First-principles data

HSE06 predicts that a TaGaSr₂O₆(001) slab [I4/m] (Sr₂O₂ termination above GaTaO₄, from the bulk band edges) has a VBM depth below vacuum of 5.0 eV.

r2SCAN+U gives a 9R-NiCsF₃(101̄0) slab (CsF₀.₅ (out of Cs₃Ni₃F) termination above a half layer of F, 0.5 F (out of 2 F), a half layer of F, Cs₂Ni₁.₅F (out of Cs₃Ni₃F), F, a half layer of F, 1.5 F (out of 2 F), 2 F, a half layer of F, Cs₂.₅Ni₃F (out of Cs₃Ni₃F) and F, from the bulk band edges) a VBM depth below vacuum of 6.0 eV.

HSE06 gives the (010) surface of SrCaZnSbAs [Cmc21] (ending in Sr over As, from the bulk band edges) a VBM depth below vacuum of 2.5 eV.

r²SCAN predicts that a ScZnAgF₆(101̄0) slab [P3̄1c] (Zn (out of ZnSc) termination above a half layer of F, a half layer of F, Sc (out of ZnSc) and Ag₂F₄, from the bulk band edges) has a VBM depth below vacuum of 5.5 eV.

r2SCAN+U gives a Sn₂MnSr₃O₉(101̄2) slab [P3̄m1] (a half layer of O termination above Sr₃MnSn₂O₃, from the bulk band edges) a VBM depth below vacuum of 6.7 eV.

HSE06 predicts that a Zr₃Lu₄O₁₂(13̄2) slab [P1] (Lu₄Zr₃O₁₁ termination above O, from the bulk band edges) has a VBM depth below vacuum of 6.6 eV.

HSE06 predicts that a MnOHCl(001) slab [Pnma] (H termination above Cl, from the bulk band edges) has a VBM depth below vacuum of 6.2 eV.

r2SCAN+U predicts that the (110) surface of CrNbF6 [I4/mmm] (ending in half a plane of F over CrNbF4, from the bulk band edges) has a VBM depth below vacuum of 4.6 eV.

HSE06 predicts that the (010) surface of orthorhombic SiAs2 [Pbam] (ending in As over 2 As, from the bulk band edges) has a VBM depth below vacuum of 5.3 eV.

HSE06 predicts that the (01-12) surface of TbFe3(BO3)4 [R32] (ending in O over FeBO (out of TbFeB2O2), O and O, from the bulk band edges) (remark: 4f levels left out) has a VBM depth below vacuum of 7.9 eV.

r²SCAN predicts that a LaBN₂(010) slab [P1̄] (N termination above N and La₂B₂N, from the bulk band edges) has a VBM depth below vacuum of 4.5 eV.

HSE06 gives a cubic antiperovskite SnCa₃O(210) slab (Ca₂O termination above CaSn, from the bulk band edges) a VBM depth below vacuum of 2.5 eV.

r²SCAN predicts that a beta-MoSi₂(101̄0) slab [P6₂22] (Mo termination above 2 Si, from the bulk band edges) has a VBM depth below vacuum of 3.5 eV.

HSE06 gives a 6H-ZnSe(112̄0) slab (ZnSe termination above ZnSe, from the bulk band edges) a VBM depth below vacuum of 6.3 eV. Experimentally, ZnSe (F-43m) has an ionisation energy of 6.82 eV (vacuum-cleaved surface).

HSE06 predicts that a TeSeO₄(150) slab [Cc] (Se termination above O, from the bulk band edges) has a VBM depth below vacuum of 7.4 eV.

HSE06 predicts that a Sc₇CoCl₁₂(101̄0) slab [R3̄] (Cl termination above Cl, a half layer of Sc₂Cl₂, ScCl, Cl, ScCl and CoSc, from the bulk band edges) has a VBM depth below vacuum of 4.2 eV.

r2SCAN+rVV10 predicts that a β-CuI(112̄0) slab [P6₃mc] (CuI termination above CuI, from the bulk band edges) has a VBM depth below vacuum of 4.8 eV. Experimentally, CuI (F-43m) has an ionisation energy of 6 eV (photoemission threshold).

HSE06 gives a C₈H₁₀K₂N₂Zn(010) slab [C2/c] (2 H termination above a half layer of H and 2 C, from the bulk band edges) a VBM depth below vacuum of 6.3 eV.

r²SCAN gives a KHTeOF₄(101̄) slab [P2₁] (2 F termination above Te, from the bulk band edges) a VBM depth below vacuum of 7.5 eV.

HSE06 predicts that a CsNS₂O₄F₂(001) slab [P2₁/c] (F termination above O, from the bulk band edges) has a VBM depth below vacuum of 8.8 eV.

r²SCAN predicts that a Sc₂Zn₂O₅(112̄0) slab [R3m] (Sc2Zn2O5 termination above Sc2Zn2O5, from the bulk band edges) has a VBM depth below vacuum of 5.3 eV.

r2SCAN+rVV10 gives an ordered GeSe₀.₅S₀.₅(001) slab [P2₁/m] (Ge termination above S, from the bulk band edges) a VBM depth below vacuum of 4.9 eV. When GeSe0.5S0.5 (alloy, Pnma) is measured, the ionisation energy is 5.6 eV (XPS).

HSE06 predicts that the (20-1) surface of K4Ti3S14 [C2/c] (ending in half a plane of K2S4 over S, Ti, S, S, S, K, S, Ti, S, K, S, S, S, Ti, S, K2S4 and S, from the bulk band edges) has a VBM depth below vacuum of 5.4 eV.

r2SCAN+rVV10 gives an ordered SrTe₀.₂Se₀.₈(110) slab [I4/m] (SrTe termination above SrSe, from the bulk band edges) a VBM depth below vacuum of 5.3 eV.

r²SCAN gives the (111) surface of Ba2RuO2Se2 [C2/m] (ending in O over Se, from the bulk band edges) a VBM depth below vacuum of 4.1 eV.

HSE06 gives a SnAu₂BaS₄(001) slab [C222₁] (a half layer of Ba termination above S, from the bulk band edges) a VBM depth below vacuum of 4.2 eV.

r²SCAN predicts that a SnCaSr(100) slab [Pnma] (Sr termination above Ca, from the bulk band edges) has a VBM depth below vacuum of 2.3 eV.

r²SCAN gives a WSr₂O₅(001) slab [C2/c] (a half layer of O termination above Sr, from the bulk band edges) a VBM depth below vacuum of 4.7 eV.

HSE06 predicts that a Sn₃Ba₄O₁₀(105) slab [I4/mmm] (a half layer of Ba₂O termination above O, from the bulk band edges) has a VBM depth below vacuum of 5.4 eV.

r2SCAN+rVV10 predicts that an ordered Cd₀.₂₅Zn₀.₇₅Se(010) slab [Amm2] (Se termination above 2 Zn, from the bulk band edges) has a VBM depth below vacuum of 5.9 eV.

HSE06 predicts that a CdSiAsP(001) slab [I2₁2₁2₁] (a half layer of As termination above CdSi, from the bulk band edges) has a VBM depth below vacuum of 5.8 eV.

HSE06 gives a Ni₃SnP₄O₁₆(101̄) slab [Pm] (a half layer of O termination above NiO, from the bulk band edges) a VBM depth below vacuum of 9.0 eV.